With PBE0, we obtain for rhombohedral Ba2LaOsO6 (barium lanthanum osmium oxide) [R-3, No. 148] a calculated direct gap E_g^dir of 3.06 eV and a volumetric mass density of 7.41 g cm⁻³.
Calculations on cubic Cs2RbInCl6 (cesium rubidium indium chloride) [Fm-3m, No. 225] with hybrid DFT (HSE06) yield a calculated direct gap E_g^dir of 5.29 eV.
With PBE0, we obtain for cubic TiVF6 (titanium vanadium fluoride) [Fm-3m, No. 225] a calculated direct gap E_g^dir of 2.56 eV and a volumetric mass density of 2.93 g cm⁻³.
With hybrid DFT (HSE06), we obtain for rhombohedral Li4HgP2 (lithium mercury phosphide) [R-3m, No. 166] a calculated direct gap E_g^dir of 2.21 eV.
With DFT (r2SCAN), we obtain for tetragonal Mn4GeSe2 [I4/mmm, No. 139] a calculated direct gap E_g^dir of 0.99 eV.
With hybrid DFT (HSE06), we obtain for cubic cesium hexafluorogermanate [Fm-3m, No. 225] a calculated direct gap E_g^dir of 8.74 eV.
With r2SCAN+rVV10, we obtain for monoclinic lithium metaborate [P2_1/c, No. 14] a calculated direct gap E_g^dir of 6.45 eV. When LiBO2 (P21/c) is measured, the optical gap is 7.56 eV (vacuum-UV transmission cutoff).
Calculations on SiAs [P63/mmc] with hybrid DFT (HSE06) yield a calculated direct gap E_g^dir of 2.42 eV. Experiment gives SiAs (C2/m) a band gap of 1.45 eV (powder, diffuse reflectance).